| compound | space group | case | theory | remark | volume [Å³/atom] | experiment |
|---|---|---|---|---|---|---|
| dipotassium pentasulfide | C2/m | - | DFT-LDA | - | 22 | K2S5 (P212121): volume = 26.66 Å³/atom (diffraction) |
| CaFeNiSi2 | I-4m2 | under biaxial strain of -3% in the (001) plane | r²SCAN-L | - | 14 | - |
| Li2PbSnS2Se2 | P2 | - | PET-OMat-S (machine-learned potential) | doubtful | 25 | - |
| Ni3Co3Ga2 | Pmmm | under biaxial strain of +3.6% in the (001) plane | CHGNet 0.3.0 (machine-learned potential) | - | 12 | - |